DFT results

- Mn2CoPtNi4 (Pmm2): PET-OMat-S (machine-learned potential) (remark: without LO-TO splitting) highest zone-center phonon frequency 269 cm⁻¹
- Ta2V3CN4 (I4/mmm): PET-MAD-S 1.6 (machine-learned potential) (remark: without LO-TO splitting) highest zone-center phonon frequency 756 cm⁻¹
- RbKAu2 (Fm-3m), pressure: 4 GPa: MACE-MPA-0 (machine-learned potential) (remark: without LO-TO splitting) highest zone-center phonon frequency 131 cm⁻¹
- Ga2AsSb (P3m1), lattice parameters set to Al2AsSb values: GGA-PBE (remark: without LO-TO splitting) highest zone-center phonon frequency 245 cm⁻¹
- YIn5N6 (P-3m1): DFT-LDA (remark: without LO-TO splitting) highest zone-center phonon frequency 591 cm⁻¹
- Pd2Ni2SiGe3 (Pm): MACE-MPA-0 (machine-learned potential) (remark: without LO-TO splitting) highest zone-center phonon frequency 327 cm⁻¹
- RuNi3Ge2Si2 (Pm): PET-OMat-S (machine-learned potential) (remark: without LO-TO splitting) highest zone-center phonon frequency 378 cm⁻¹
- Ba2RuTaO6 (Fm-3m): MACE-MPA-0 (machine-learned potential) (remark: without LO-TO splitting) highest zone-center phonon frequency 721 cm⁻¹
- Sn3Si5 (Pmm2): GFN1-xTB (tight binding) (remark: without LO-TO splitting) highest zone-center phonon frequency 470 cm⁻¹
- Rb4PF (P-6m2): PBE+D3(BJ) (remark: doubtful; without LO-TO splitting) highest zone-center phonon frequency 192 cm⁻¹
- Li6FePb2 (P-62m): MACE-MPA-0 (machine-learned potential) (remark: without LO-TO splitting) highest zone-center phonon frequency 309 cm⁻¹
- Zn2GaIn3O8 (R-3m): MACE-MPA-0 (machine-learned potential) (remark: without LO-TO splitting) highest zone-center phonon frequency 579 cm⁻¹
- InTe (P6_3/mmc), biaxially strained by -2.4% in the (0001) plane: PET-OMAD-S+D3(BJ) (machine-learned potential) (remark: without LO-TO splitting) highest zone-center phonon frequency 216 cm⁻¹
- WMoO6 (Pm): rVV10 (remark: without LO-TO splitting) highest zone-center phonon frequency 1001 cm⁻¹
- fluorite-type PtSn2 (Fm-3m): GGA-PBEsol (remark: without LO-TO splitting) highest zone-center phonon frequency 144 cm⁻¹
- cubic perovskite KNiF3 (Pm-3m), -0.75% biaxial strain in the (001) plane: r2SCAN meta-GGA (remark: not the ground state; without LO-TO splitting) highest zone-center phonon frequency 466 cm⁻¹ [experimental value: unstrained KNiF3 (cubic perovskite, Pm-3m): highest zone-centre phonon = 458 cm⁻¹ (highest of three infrared-active f1u modes, infrared absorption)]
- Ge3Si3N8 (R3), lattice parameters set to Zr3Si3N8 values: GGA-PBEsol (remark: without LO-TO splitting) highest zone-center phonon frequency 822 cm⁻¹
- MgZn3O4 (Pmm2), -3% biaxial strain in the (001) plane: rigid-ion Morse (force field) (remark: without LO-TO splitting) highest zone-center phonon frequency 658 cm⁻¹
- zinc-blende GaAs, [110] axis strained uniaxially by +2%: SevenNet-0 (machine-learned potential) (remark: without LO-TO splitting) highest zone-center phonon frequency 216 cm⁻¹ [experimental value: unstrained GaAs (F-43m): highest zone-centre phonon = 269 cm⁻¹ (far-infrared ellipsometry)]
- Hg5Se2Te3 (I-4m2): AM05+U (remark: without LO-TO splitting) highest zone-center phonon frequency 150 cm⁻¹
- CuAu-ordered InGaSb2: r2SCAN meta-GGA (remark: without LO-TO splitting) highest zone-center phonon frequency 205 cm⁻¹
- Pt7Au (Fm-3m): GFN1-xTB (tight binding) (remark: without LO-TO splitting) highest zone-center phonon frequency 158 cm⁻¹
- MgGeN2 (R-3m), +0.8% uniaxial strain along [0001]: GGA-PBE (remark: without LO-TO splitting) highest zone-center phonon frequency 646 cm⁻¹
- Ti2Pt2GeSi (P-4m2): DFT-LDA (remark: without LO-TO splitting) highest zone-center phonon frequency 345 cm⁻¹
- Ga3AsSb2 (I-4m2), [001] axis strained uniaxially by -1.2%: GGA-PBEsol (remark: doubtful: the differences between the cells may be largely numerical noise or rounding; without LO-TO splitting) highest zone-center phonon frequency 237 cm⁻¹
- NiAs-type AlP (P63/mmc), +1% biaxial strain in the (0001) plane: GFN1-xTB (tight binding) (remark: without LO-TO splitting) highest zone-center phonon frequency 275 cm⁻¹
- alpha-WSi2, biaxially strained by -1.5% in the (001) plane: GGA-PBE (remark: without LO-TO splitting) highest zone-center phonon frequency 431 cm⁻¹ [experimental value: WSi2 (I4/mmm): highest zone-centre phonon = 450 cm⁻¹ (film, Raman scattering)]
- InAuTe (P6_3/mmc): GGA-PBEsol (remark: without LO-TO splitting) highest zone-center phonon frequency 139 cm⁻¹
- Ag2Bi (P6/mmm): GGA-PBEsol (remark: without LO-TO splitting) highest zone-center phonon frequency 134 cm⁻¹
- Sb2AlAs3 (I-4m2): PET-OMat-S (machine-learned potential) (remark: without LO-TO splitting) highest zone-center phonon frequency 316 cm⁻¹
- LaPd2Si3 (P6/mmm): r2SCAN meta-GGA (remark: without LO-TO splitting) highest zone-center phonon frequency 332 cm⁻¹
- 1T-SnSe2 (P-3m1), +2% biaxial (0001) strain at constant perpendicular cell length: MACE-MPA-0+D3(BJ) (machine-learned potential) (remark: without LO-TO splitting) highest zone-center phonon frequency 205 cm⁻¹